RbPbIrH6 (space group P3m1) by PBEsol -> average volume per atom 13.9 Å^3/atom
B2NP (space group P3m1), at 4 GPa by PBEsol -> average volume per atom 8.5 Å^3/atom
ordered Sr0.5Ca0.5HfO3 (space group Imm2) by MACE-MPA-0 (machine-learned potential) -> average volume per atom 13.5 Å^3/atom
WPd2 (space group Immm), +2% biaxial strain in the (001) plane by HSE06 -> average volume per atom 15.1 Å^3/atom
PbSi2CGe2 (space group P3m1) by WC -> average volume per atom 20.7 Å^3/atom
Ta5Rh (space group P4/mmm), -2% biaxial strain in the (001) plane by r2SCAN -> average volume per atom 17.0 Å^3/atom
Ag2CdPbTe4 (space group I-42m) by TM -> average volume per atom 33.9 Å^3/atom
GeBi2Te4 (space group R-3m), at 1.5 GPa by GFN1-xTB (tight binding) -> average volume per atom 27.6 Å^3/atom; vs experimental value: GeBi2Te4 (R-3m) at ambient pressure: volume 29.61 Å³/atom (diffraction)